Computed values

compound & symmetry & expt. & functional & volume [Å³ per atom] \\
\hline
Au1 N4 Pd1 Re2 & Pmma & - & r²SCAN & 11.4 \\
lanthanum borate & R-3c & LaBO3 (Pnma): volume 12.39 Å³/atom (296 K, diffraction) & r²SCAN & 14.0 \\
TaBC & Cmcm & - & r²SCAN & 9.3 \\
B1 Co7 Cs16 Li16 O32 & P1 & - & r2SCAN+U & 16.5 \\